First-principles data

formula	symmetry	experiment	method	calculated direct band gap [eV]	calculated E_g (with SOC) [eV]	volumetric mass density [g/cc]	E_compound − E_competing phases [meV atom⁻¹]
cubic InP	No. 216	band gap 1.34 eV (zincblende, 300 K, direct), band gap 1.42 eV (zincblende), density 4.83 g/cm³ (sphalerite)	HSE06+D3	1.59	1.56	4.88	-197